Computed values

Task: estimate the PBE0 result for Mg2NbO6Sc [P4/mmm].
Answer: calculated bandgap 3.09 eV

Q: What does PBE+D2 give for As6B3Ga2Sb [P3m1]?
A: The calculated bandgap is 0.00 eV.

Q: What does SCAN give for GeSiO4 [I41md]?
A: The calculated bandgap is 3.30 eV.

Task: estimate the GLLB-SC result for N2OTiZr [Cm] (at 10 GPa).
Answer: calculated bandgap 2.69 eV

Task: estimate the HSE06 result for GaGeO7ScSi [P1].
Answer: calculated bandgap 5.82 eV

Task: estimate the WC result for Ru (-1.2% biaxial strain in the (11-20) plane).
Answer: calculated bandgap 0.00 eV
Experiment gives unstrained Ru (P63/mmc) a band gap of 0 eV (a metal, no gap).

Task: estimate the r2SCAN result for Br3Cs2Ge2I3 [Pmmm] (at 1.5 GPa).
Answer: calculated bandgap 0.33 eV

Task: estimate the HSE06 result for O6Pb2SnTi [P4/mmm].
Answer: calculated bandgap 3.05 eV

Task: estimate the PBEsol result for HfN4Si2 [P21/m].
Answer: calculated bandgap 2.21 eV

Q: What does PBE give for 2H-Ag (-0.5% uniaxial strain along [0001])?
A: The calculated bandgap is 0.00 eV.
As measured, unstrained Ag (Fm-3m) has a band gap of 0 eV (a metal, no gap).

Task: estimate the HSEsol result for a free-standing 2D crystal of AsSbSeTe2.
Answer: calculated bandgap 1.01 eV

Task: estimate the HSE06 result for phenacite-type Ge3N4 (-1.5% biaxial strain in the (0001) plane, other dimensions held).
Answer: calculated bandgap 3.61 eV

Q: What does HSE06@PBE give for GeO6Si2 [C222]?
A: The calculated bandgap is 6.68 eV.

Q: What does PBE give for ClIIn2 [Amm2]?
A: The calculated bandgap is 1.07 eV.

Task: estimate the revPBE result for TiW [Pm-3m] (+1% biaxial strain in the (001) plane, other dimensions held).
Answer: calculated bandgap 0.00 eV

Q: What does GFN1-xTB (tight binding) give for Ge [P43212]?
A: The calculated bandgap is 0.57 eV.

Task: estimate the GFN1-xTB (tight binding) result for PtS8Zr3 [R-3m] (-3% biaxial strain in the (11-20) plane).
Answer: calculated bandgap 0.51 eV

Q: What does GFN1-xTB (tight binding) give for BN [P-6m2] (-3% uniaxial strain along [11-20])?
A: The calculated bandgap is 4.04 eV.
When unstrained BN (P-6m2) is measured, the optical gap is 6.04 eV (deep-UV cryogenic micro-photoluminescence of the exciton).

Task: estimate the HSE06@PBE result for SnSiO4 [Pmn21].
Answer: calculated bandgap 3.97 eV

Q: What does PBE give for Co4GeSi3 [R3]?
A: The calculated bandgap is 0.00 eV.

Q: What does HSE06@PBE give for GeN8Si2SnZn4 [P1]?
A: The calculated bandgap is 3.25 eV.

Q: What does GW (G₀W₀@PBE) give for AlGa5N6 [P3m1] (-2.4% biaxial strain in the (0001) plane)?
A: The calculated bandgap is 3.51 eV.

Q: What does HSE06@PBE give for HfO4Zr [P-4m2]?
A: The calculated bandgap is 6.27 eV.

Task: estimate the r2SCAN result for Pb3Zn2SeTe4 [C2/m] (-0.8% uniaxial strain along [100]).
Answer: calculated bandgap 0.53 eV

Task: estimate the PBEsol result for C5MoSi4 [P3m1] (+1.5% uniaxial strain along [0001]).
Answer: calculated bandgap 0.00 eV

Task: estimate the WC result for MoSi6W2 [C222] (-1% uniaxial strain along [001]).
Answer: calculated bandgap 0.00 eV

Q: What does GW (G₀W₀@PBEsol) give for InLiO2 [P63/mmc]?
A: The calculated bandgap is 3.24 eV.
Experiment gives InLiO2 (I41/amd) an optical gap of 4.0 eV (from a Tauc plot, at an unstated temperature, by diffuse reflectance, on a powder).

Q: What does PBE give for Al2LaSi2Y [Imm2]?
A: The calculated bandgap is 0.00 eV.

Q: What does PBEsol give for A15 Mo3Si [Pm-3n] (+4.5% shear strain between [110] and [001])?
A: The calculated bandgap is 0.00 eV.
As measured, unstrained Mo3Si (Pm-3n) has a band gap of 0 eV (a metal, no gap).

Task: estimate the PBEsol result for rock salt BiSe (at 3 GPa).
Answer: calculated bandgap 0.00 eV

Q: What does PW91 give for Tl2Cu2SnS4 [Ibam] (remark: doubtful: so small a gap may close between the k-points)?
A: The calculated bandgap is 0.02 eV.
Experiment gives it a band gap of 1.4 eV (powder).

Task: estimate the r2SCAN+D3(BJ) result for NbS4Ti [P-6m2] (+2.25% shear strain between [11-20] and [1-100]).
Answer: calculated bandgap 0.00 eV